## TiAl3-type Pt3V
B3LYP results
volume per atom: 15.7 Å³ per atom
lab value: volume = 14.58 Å³/atom (diffraction)

## ZnWO4 (P2/c)
r2SCANh results
length of lattice vector a: 4.669 angstrom
b-axis lattice constant: 5.712 angstrom
lattice constant c: 4.901 angstrom
∠(a, c): 90.59 °
lab value: a = 4.693, b = 5.721, c = 4.928 Å (diffraction, on the paper's own axes)

## RbBiGeS4 (P21/c)
vdW-DF-cx results
ΔEf: -0.70 eV/atom

## Bi2Cl3Cs3I6 (No. 164), on the r2SCAN+rVV10 structure
DD-r2SCANH with spin-orbit coupling results
calculated Eg: 2.58 eV
lab value: band gap = 2.07 eV

## Br3Mo (No. 59)
DFT (PBE) results
remark: in its own antiferromagnetic order
magnetic moment per atom: 0.00 μ_B/atom

## claudetite (As2O3), on the r2SCAN+rVV10 structure
evGW0 results
calculated Eg (direct): 6.39 eV
lab value: band gap = 4.0 eV (monoclinic)

## Au2Er (No. 139)
vdW-DF3-opt2 results
length of lattice vector a: 3.676 angstrom
lattice constant c: 8.932 angstrom
lab value: a = 3.662, c = 8.92 Å (MoSi2 type)

## CoB (Pnma)
HSEsol results
local spin moment on Co: 0.00 Bohr magnetons

## Mn2O3 (Pbca)
vdW-DF3-opt2 results
local spin moment on Mn: 3.21 Bohr magnetons
lab value: ordered moment = 4.2 μB (for Mn, 2 K, neutron powder diffraction)

## Ba3Se9Ta2 (No. 14)
HSE06+D3 results
volume per atom: 26.9 Å³ per atom
lab value: volume = 28.37 Å³/atom (273 K, diffraction)

## pyrite-type MnTe2
optB86b-vdW results
ΔEf: -0.13 eV/atom
lab value: formation enthalpy = -125.6 kJ/mol, or -0.4339 eV/atom

## CuAs2O4 (P42/mbc)
revTPSS results
local spin moment on Cu: 0.66 Bohr magnetons

## Ca3LiO6Os (No. 167)
r2SCAN meta-GGA results
local spin moment on Os: 1.32 Bohr magnetons
lab value: ordered moment = 2.2 μB (for Os, neutron powder diffraction)

## double perovskite CaO6Sr2W (No. 14), on the r2SCAN structure
LAK results
calculated Eg (direct): 3.81 eV
lab value: band gap = 3.51 eV (double perovskite, powder, optical gap quoted from earlier work)

## 3C-CSi
MS2 results
zone-center TO phonon frequency: 811 cm-1
lab value: zone-centre TO phonon = 796 cm⁻¹ (3C, bulk value)

## half-Heusler BiGdPd
revPBE+D3 results
local spin moment on Gd: 6.96 Bohr magnetons